Q: What does MACE-MPA-0 (machine-learned potential) give for Li4PCl in R-3m ((0001) plane strained biaxially by +2%)?
A: The volume is 19.9 Å³ per atom.

As measured, Ti (Im-3m) has a volume of 17.68 Å³/atom (298 K, diffraction).
Q: What does WC give for Ti in Im-3m?
A: The volume is 16.6 Å³ per atom.

Q: What does PBEsol give for TiTeO4 in Cmmm?
A: The volume is 12.2 Å³ per atom.

Q: What does PBE+D3(BJ) give for Mg4H2O5 in P-3m1 (+0.5% uniaxial strain along [1-100])?
A: The volume is 8.6 Å³ per atom.

Q: What does PW91 give for Bi5Sb3 in R3m (+1.6% [11-20] uniaxial strain)?
A: The volume is 35.4 Å³ per atom.

Task: estimate the PBEsol result for ScInN2 in R-3m (-3% [0001] uniaxial strain).
Answer: volume 11.6 Å³ per atom

Q: What does PBE give for CdNiPCl in I-4m2?
A: The volume is 19.9 Å³ per atom.

Task: estimate the PBEsol result for In6P5Sb in Cm (+1% uniaxial strain along [100]).
Answer: volume 26.9 Å³ per atom

Task: estimate the GFN1-xTB (tight binding) result for GaAl7P8 in Pm (-1% uniaxial strain along [010]).
Answer: volume 21.5 Å³ per atom

Task: estimate the PBE result for Ba4Ca3Mg13Ni4 in P4/m.
Answer: volume 28.4 Å³ per atom

Q: What does PBE give for GaBBi2 in P3m1?
A: The volume is 27.0 Å³ per atom.

Task: estimate the PBE+U result for Ag2ZnCrF7 in Imma.
Answer: volume 14.1 Å³ per atom

Q: What does PET-OMAD-S (machine-learned potential) give for SiSn in I-4m2 (4 GPa)?
A: The volume is 20.1 Å³ per atom.

Task: estimate the PET-OMAD-S (machine-learned potential) result for Hf2TiMoN4 in R3m.
Answer: volume 10.5 Å³ per atom

Measurements on Li3Sb (P63/mmc) at ambient pressure find a volume of 19.88 Å³/atom (diffraction).
Task: estimate the PBE+D3 result for hexagonal Li3Sb in P63/mmc (at 1.5 GPa).
Answer: volume 18.2 Å³ per atom

Q: What does BLYP give for Na2PdC2 in P-3m1 (5 GPa)?
A: The volume is 16.9 Å³ per atom.